Calculated properties

CuMn3KAs3 (P4mm, No. 99) / r2SCAN meta-GGA / max. atomic moment 3.93 Bohr magnetons / μ_0M 0.00 T / absolute DOS spin polarization at E_F 0.00 % / ferromagnetic stabilization energy relative to the lowest competing magnetic order -343 meV per magnetic atom
Sn3GaSb (100) (C2/m, No. 12) / r2SCAN+rVV10 / surface energy γ 0.73 J m⁻²
Cu3Ni (Pm-3m, No. 221) / PBEsol+DMFT at 600 K with a fixed double counting, paramagnetic / paramagnetic DMFT band gap 0.0 eV / m*/m_band (DMFT) 1.30 / γ_DMFT per f.u. 5.6 mJ/(mol K²) / largest equal-time local moment ⟨m_z²⟩^(1/2) from dynamical mean-field theory (DMFT) 0.95 Bohr magnetons / DMFT long-time local moment along one axis in the paramagnetic state, maximum over sites 0.10 Bohr magnetons [observed: Cu0.75Ni0.25 (alloy, Fm-3m): band gap = 0 eV (metallic, no gap)]
Cr3S4 (I4_1/amd, No. 141) / r2SCAN meta-GGA / ΔE_f -1.00 eV per atom [observed: Cr3S4 (brezinaite, C2/m): formation enthalpy = -599.2 kJ/mol (298.15 K)]
half-Heusler NiZrGe (F-43m, No. 216) / r2SCAN meta-GGA / structural energy difference, ZrBeSi prototype minus this structure 134 meV atom⁻¹
Fe8Ta2ZrSc (P3m1, No. 156) / r2SCAN meta-GGA / magnetic moment per atom 1.27 Bohr magnetons per atom
Rh3MnZr4 (Im-3m, No. 229) / r2SCAN meta-GGA / mean atomic volume 17.3 Å³/atom
TaSnLuBa3O9 (P3m1, No. 156) / HSE06 hybrid DFT / computed E_g^dir 5.57 eV / computed band gap with SOC 5.36 eV / calculated density 7.86 g/cm^3 / formation energy with respect to competing phases 3 meV atom⁻¹
IrSF (C2/m) / r2SCAN+rVV10 / calculated density 8.70 g/cm^3 / formation energy with respect to competing phases 85 meV atom⁻¹ / cohesion energy 4.77 eV per atom
YCo (P63/mmc) / r2SCAN meta-GGA / modulus of rigidity 40 GPa / Young's modulus E 101 GPa
TlNaBr4 (110) (P2_12_12_1, No. 19) / r2SCAN+rVV10 / surface energy γ 0.18 J m⁻²
SiTeSe (P21/c) / r2SCAN+rVV10 / computed E_g^dir 1.78 eV
ZnPd7Mn13 (C2, No. 5) / r2SCAN meta-GGA / mean atomic volume 14.7 Å³/atom
CuY3O5 (P2_1/m, No. 11) / r2SCAN+rVV10 / magnetic moment per atom 0.00 Bohr magnetons per atom
WHfN3 (C2/m, No. 12), spin-restricted / r2SCAN meta-GGA / mean atomic volume 12.6 Å³/atom
AlGa2InO6 (R3, No. 146) / r2SCAN meta-GGA / mean atomic volume 10.0 Å³/atom
NiZr3Sc3Sb2 (P-62m, No. 189) / GGA-PBEsol / B_0 98 GPa
Mo4Al3ScO12 (R-3, No. 148) / r2SCAN+U / mean atomic volume 10.6 Å³/atom
Rb3Fe2GaO6 (P2221) / r2SCAN meta-GGA / calculated density 4.44 g/cm^3 / formation energy with respect to competing phases 10 meV atom⁻¹ / cohesion energy 4.48 eV per atom
Si4ON5H (Cm, No. 8) / HSE06 hybrid DFT / computed E_gap 6.29 eV
CrScS3 (21-30) (P6_322, No. 182) / r2SCAN meta-GGA / surface energy γ 0.85 J m⁻²
ZnGeSb2 (111) (P2_1/c, No. 14) / r2SCAN+rVV10 / surface energy γ 0.44 J m⁻²
manganese mononitride (MnN) (F-43m, No. 216) / r2SCAN meta-GGA / B_0 157 GPa [observed: MnN (I4/mmm): bulk modulus = 173 GPa (powder, X-ray diffraction in a diamond anvil cell)]
nickel tungstate (NiWO4) (P2_12_12, No. 18) / r2SCAN+U / max. atomic moment 1.68 Bohr magnetons / μ_0M 0.00 T / ferromagnetic stabilization energy relative to the lowest competing magnetic order -1.9 meV per magnetic atom [observed: NiWO4 (P2/c): ordered moment = 2.25 μB (single crystal, for Ni, single-crystal neutron diffraction)]
Nb3C (P6_322, No. 182) / r2SCAN meta-GGA / magnetic moment per atom 0.00 Bohr magnetons per atom
Co2B6O12F3N (P1, No. 1) / r2SCAN+U+rVV10 / B_0 60 GPa
silver antimony selenide (AgSbSe2) (R-3m, No. 166) / r2SCAN+rVV10 / ΔE_f -0.22 eV per atom [observed: AgSbSe2 (Fm-3m): formation enthalpy = -91 kJ/mol (298 K, EMF)]
IrY2Ge2 (C2/m, No. 12) / r2SCAN meta-GGA / calculated density 8.26 g/cm^3 / formation energy with respect to competing phases -9 meV atom⁻¹ / cohesion energy 5.64 eV per atom / N(E_F) 0.39 per eV per atom
MnNbO3 (P-1) / r2SCAN+U / computed E_gap 0.83 eV
Al5CuFe4 (P4/m, No. 83) / r2SCAN meta-GGA / max. atomic moment 2.09 Bohr magnetons / μ_0M 0.00 T / absolute DOS spin polarization at E_F 0.00 % / ferromagnetic stabilization energy relative to the lowest competing magnetic order -23 meV per magnetic atom
Re4CsO12 (Im-3m, No. 229) / r2SCAN meta-GGA / modulus of rigidity 139.6 GPa / Young's modulus E 352 GPa
MnRhIr (P4/mmm), (102) surface / r2SCAN meta-GGA / surface energy γ 2.66 J m⁻²